Calculated properties

Crystal; Space group; Case; Method; Result; measured
CrSi₁₁O₂₅; C2; -; r²SCAN; volume 15.2 Å³ per atom; -
La₇Cu₆RhO₂₁; R3̄; -; r²SCAN; "largest atomic moment 0.82 μB; magnetisation 0.06 T; size of the spin polarisation at Fermi level 49 %"; -
Ti7Pt8AlSi8; F-43m; -; r²SCAN; "density 8.84 g/cm³; energy above competing phases 36 meV/atom; cohesive energy 5.96 eV/atom; states at Fermi level 0.44 per eV per atom"; -
Sr₈Ca₇AuO₁₆; P1̄; -; r2SCAN0; "largest atomic moment 0.39 μB; magnetisation 0.00 T; lead of parallel spins over the best other order -1 meV per magnetic atom"; -
RaCuO₂; P4/mmm; -; r2SCAN+U; net magnetic moment 0.00 μB per atom; -
Cu₆BN; P3̄m1; (0001) facet, slab: large; RPBE; "adsorption energy of O by RPBE 3.80 eV; adsorption energy of OOH by RPBE 5.25 eV; adsorption energy of O less that of OOH by RPBE -1.45 eV"; -
SnV2Br6; P-31c; -; r2SCAN+rVV10; "largest atomic moment 2.50 μB; magnetisation 0.00 T; lead of parallel spins over the best other order -110 meV per magnetic atom"; -
Zr2Pd9Hg; P4/mmm; -; r²SCAN; volume 16.1 Å³ per atom; -
ordered Ga₁.₅Al₀.₅O₃; R3; -; HSE06; calculated least direct gap 5.45 eV; Ga1.5Al0.5O3 (alloy, monoclinic beta, C2/m): band gap 5.15 eV (film, XPS energy loss onset)
HfZr2Ni2; C2/m; (10-1) surface, no spin; r²SCAN; surface energy 1.81 J/m²; -
chalcopyrite zinc silicon phosphide; I4̄2d; -; r²SCAN; "density 3.41 g/cm³; cohesive energy 3.63 eV/atom"; density 3.39 g/cm³ (X-ray)
Mg₂TlIn₅Si₂As₂P₈; P4̄2₁m; Vac_Mg⁰ defect; r²SCAN; change of the net moment by a vacancy 1.01 μB; -
Ca₃Au₄Ga₇; Immm; -; r²SCAN; bulk modulus 73 GPa; -
BaSc₄Ir₃Cu; P4/nmm; -; r²SCAN; bulk modulus 31 GPa; -
Nb₁₅AlC₁₆; Im3̄m; -; r²SCAN; volume 11.2 Å³ per atom; -
Ti₂RuCu₂; I4/mmm; (112) facet; r²SCAN; surface energy 2.14 J/m²; -
chalcopyrite-type zinc germanium phosphide; -; -; r²SCAN; "shear modulus 55 GPa; Young's modulus 136 GPa"; -
ZnO; P6cc; -; HSE06; calculated band gap 2.74 eV; ZnO (P63mc): band gap 3.2 eV (bulk)
Ca₂Sm₃Pt₃; P6₃/mcm; (101̄2) facet; r²SCAN; surface energy 0.73 J/m²; -
KCu₄S₃; P4/mmm; -; r²SCAN; formation energy -0.52 eV per atom; -
InSiS₃; R3̄; -; r2SCAN+rVV10; formation energy -0.74 eV per atom; -
pentaniobium trisilicide (Nb₅Si₃); I4/mcm; -; the RPA on formation and cohesion (on r2SCAN's orbitals); "formation energy by the RPA -0.69 eV per atom; cohesive energy by the RPA 6.71 eV per atom"; formation enthalpy -451.87 kJ/mol (298 K)
RuRh₂Si₄; I4₁22; -; r²SCAN; "density 6.87 g/cm³; cohesive energy 5.77 eV/atom; states at Fermi level 0.015 per eV per atom"; -
Lu₃HfV₄O₁₂; P2₁/m; -; r²SCAN; "largest atomic moment 1.72 μB; magnetisation 0.47 T; size of the spin polarisation at Fermi level 100 %; lead of parallel spins over the best other order 5 meV per magnetic atom"; -
Tl₄In₂Cr₃Hf₃Se₁₆; P2; -; r²SCAN; formation energy -0.94 eV per atom; -
hafnium germanate (HfGeO₄); I4₁/a; -; G0W0 with spin-orbit coupling; calculated band gap 6.89 eV; -
La₅Ga₂Si₂O₄Cl₂; P4̄m2; -; r2SCAN+rVV10; "density 5.53 g/cm³; energy above competing phases 80 meV/atom; cohesive energy 5.87 eV/atom; states at Fermi level 0.22 per eV per atom"; -
tristrontium silicate (Sr₃SiO₅); I4/mcm; -; r²SCAN; formation energy -3.22 eV per atom; -
Ta4CN3H3; P-6m2; -; r²SCAN; formation energy -0.54 eV per atom; -
Sc₄WC₄Te; R3̄m; -; r²SCAN; "shear modulus 84 GPa; Young's modulus 213 GPa"; -
CaZnWO₅; C2/m; -; r2SCANh; calculated band gap 4.32 eV; -
ZnIn₁₆Al₁₄SiP₃₂; P1; (011) facet; r2SCAN+rVV10; surface energy 1.00 J/m²; -